VCuZn2Ga2 in P4/nmm, #129 by r²SCAN -> atomic volume 13.6 Å³/atom
InSe in Pnnm by r²SCAN -> atomic volume 27.7 Å³/atom
Li2CuCo2O6 in C2/m, #12 by derived from a Pourbaix diagram (r2SCAN+U, with tabulated energies of ions and oxides) -> maximum aqueous decomposition free energy per cobalt atom between 1.23 and 1.8 V at pH 0 2.49 eV
LiEu3N2 in R-3m, #166 by PBEsol with Hubbard-I f levels -> theoretical band gap in the Hubbard-I approximation (zero or set by a 4f level) 0.0 eV
LiAsSe in P21/m, #11 by r²SCAN -> crystal density 3.85 g/cc, decomposition energy (negative if stable) 74 meV per atom, atomisation energy per atom 3.01 eV/atom, DOS at the Fermi level 0.01 per eV per atom
LiCoAs in P4/nmm, #129 by PBE -> net magnetic moment μ 0.00 μ_B/atom
Cs2PoF6 in Cmcm, #63 by HSE06 -> atomic volume 20.3 Å³/atom
vacancy-ordered double perovskite cesium hexachlorogermanate in Fm-3m, #225 by PBE -> atomic volume 33.1 Å³/atom [experiment: volume = 29.56 Å³/atom (diffraction)]
CuIn2TiO6 in Pmmn, #59 by r2SCAN+U -> atomic volume 11.8 Å³/atom
Sr2CoN2 in I4/mmm, #139 by PBE -> E_f -0.49 eV/atom
La3RuI3 in P-31m by r2SCAN+rVV10 -> E_f -1.11 eV/atom
MoSiO5 in P4/nmm, #129 by r²SCAN -> E_f -2.37 eV/atom